non-SCC DFTB (tight binding) gives alpha-cristobalite SiO2 (space group P41212) (-1% biaxial strain in the (110) plane) an atomic volume of 13.3 Å^3/atom. Experiment gives unstrained SiO2 (P41212) a volume of 14.27 Å³/atom (296 K, diffraction).